DFT-r2SCAN gives iridium-193 Mössbauer spectra of Ir2 Se2 Y7 (Imm2) a QS(Ir) of 4.78 mm/s, a V_zz at the Ir nucleus of 27.2 ×10²¹ V/m² and an Ir quadrupolar asymmetry parameter η_Q of 0.95.

DFT-r2SCAN predicts that Ag3 Au1 Mg3 Zn2 (P-62m) has a V_zz at the Au nucleus of 7.14 ×10²¹ V/m², an Au quadrupolar asymmetry parameter η_Q of 0.00, an Au NQCC (absolute value) of 94.4 MHz and a maximum gold nuclear quadrupole resonance (NQR) frequency of 47.2 MHz.

r²SCAN+rVV10 with HSE06 band edges gives a tetragonal BaNb4O6(100) contact on orthorhombic BiInO3(110) (remark: this method failed a lab check: a barrier's change between two metals on one substrate) a φ_Bn of 1.31 eV.

DFT-r2SCAN predicts that Yb3Ga5O12 (Ia-3d) (at 300 K) has a phononic part of the thermal conductivity of 6.8 W m⁻¹ K⁻¹, a phonon thermal conductivity for a grain size of 100 nm of 3.3 W m⁻¹ K⁻¹, a lattice heat diffusivity of 2.4 mm²/s and a percentage of κ_lat carried by phonon coherences of 15. As measured, Yb3Ga5O12 (Ia-3d) has a thermal conductivity of 6.5 W/(m K) (300 K).

r²SCAN shifted to the HSE06 gap predicts that KSrZnF6 (Imma) has a direct contribution to the absorption coefficient at 589 nm of 6.6 per μm.

DFT-r2SCAN predicts that Au2 Cd2 Cu1 In1 Y3 (Amm2) has a V_zz at the Au nucleus of 20.9 ×10²¹ V/m² and an Au quadrupolar asymmetry parameter η_Q of 0.15.

r²SCAN+rVV10 with HSE06 band edges gives a hexagonal Co(0001) contact on cubic BP(111)B (remark: this method failed a lab check: a barrier's change between two metals on one substrate) a φ_Bn of 0.82 eV and a φ_Bp of 1.13 eV.

r²SCAN+SOC gives Fe1 Nb3 Ta2 (Cmmm) a magnetocrystalline anisotropy constant of 1.82 MJ/m³ and a MAE of 1.1 meV per magnetic atom.

r²SCAN+rVV10 gives CH4LiN3 (P21/c) (at 300 K) a median phonon MFP for thermal transport of 18 nm and a median speed of heat-carrying phonons of 2.9 km/s.

HSE06+SOC predicts that Ga2 Mo1 O6 (P42/mnm) has a carrier concentration n = p in the undoped material at 900 K of 4.9e+14 cm⁻³.

DFT-r2SCAN predicts that iridium-193 Mössbauer spectra of Au4 Ir3 La8 Rh1 (R-3m) has a QS(Ir) of -0.67 mm/s, a V_zz at the Ir nucleus of -4.32 ×10²¹ V/m² and an Ir quadrupolar asymmetry parameter η_Q of 0.19.

r²SCAN+rVV10 with HSE06 band edges predicts that a tetragonal NbAs(103) contact on rhombohedral BiAlO3(11-20) (remark: this method failed a lab check: a barrier's change between two metals on one substrate) has a φ_Bn of 1.03 eV.

DFT-r2SCAN gives Ca5 Mo1 N5 (Pbcm) an occupation n_4d per Mo atom of 3.9, a DOS-weighted average of E − E_VBM over occupied Mo 4d states of -5.67 eV, an occupation n_2p per N atom of 4.5 and a DOS-weighted average of E − E_VBM over occupied N 2p states of -3.78 eV.

r²SCAN+rVV10 predicts that As1 Au1 O2 (C2) has an Au root mean square displacement (1D RMSD) at 0 K of 0.037 Å, an As root mean square displacement (1D RMSD) at 0 K of 0.040 Å and an O root mean square displacement (1D RMSD) at 0 K of 0.065 Å.

DFT-r2SCAN predicts that Ca1 Nb2 O8 Ta1 (Cmmm) has a Ta quadrupolar asymmetry parameter η_Q of 0.96.

DFT-r2SCAN predicts that Ca2 Ir1 Zn1 (Amm2) has a V_zz at the Ir nucleus of 8.16 ×10²¹ V/m², an Ir quadrupolar asymmetry parameter η_Q of 0.40, an Ir NQCC (absolute value) of 161 MHz and a maximum iridium nuclear quadrupole resonance (NQR) frequency of 82.6 MHz.

r²SCAN with HSE06 band edges predicts that a Pb dopant on a Bi site (Pb(Bi)) in Bi2 O5 Si1 (Cmc21) (Δμ at the growth limit of lowest defect ΔH_f) has a midgap formation energy of 0.25 eV.

r²SCAN+SOC gives Li5 Mn1 O4 (P-1) a μ_orb of Mn (spins ∥ [1 0.45 0.39]) of -0.018 μ_B and a μ_orb of Mn (spins ∥ [−0.27 −0.73 1]) of -0.001 μ_B.

DFT-r2SCAN predicts that iridium-193 Mössbauer spectra of Ga4 Ir2 La3 (C2/m) has a QS(Ir) of 1.83 mm/s, a V_zz at the Ir nucleus of 11.6 ×10²¹ V/m² and an Ir quadrupolar asymmetry parameter η_Q of 0.38.

revTPSS predicts that Br9 Cs3 Sb2 (P-3m1) has a lattice constant a of 8.079 Å and a c of 9.846 Å. When it is measured, a = 7.93, c = 9.716 Å.

DFT-r2SCAN predicts that Ba2Mg5Zn4 (C2/m) has an elastic stiffness constant C44 of 13.7 GPa, an elastic stiffness constant C15 of -0.1 GPa, an elastic stiffness constant C25 of -0.7 GPa and an elastic stiffness constant C35 of 1.9 GPa.

DFT-r2SCAN gives Hf4 Ir3 V1 (I4/mmm) a V NQCC (absolute value) of 0.108 MHz.

r²SCAN+SOC predicts that Co3 Hf2 Mo1 (P63/mmc) has an orbital magnetic moment of hafnium with spins along [120] of -0.012 μ_B, a local orbital moment on Hf for spin quantisation along the c axis of -0.008 μ_B, a local orbital moment on Mo for spin quantisation along the c axis of -0.005 μ_B and a local orbital moment on Co for spin quantisation along the c axis of 0.085 μ_B.

r²SCAN+SOC gives Bi1 Sb1 Te3 (P2/m) (remark: The undoped crystal's own electrons and holes change the coefficient by 10 μV/K or more up to 10¹⁹ per cm³ at 300 K, up to 10²⁰ at 600 K and up to 10²⁰ at 900 K, and the second set's often at heavier doping and lower temperature too. Those values hang on the gap, and on giving electrons and holes the same relaxation time. r2SCAN usually makes a gap too narrow. HSE06 gives these bands a gap of 0.12 eV) a thermoelectric power of the undoped crystal along its lowest-resistivity direction at 900 K of 4 μV K⁻¹ and an intrinsic Seebeck coefficient along the second most conductive axis at 900 K of 8 μV K⁻¹.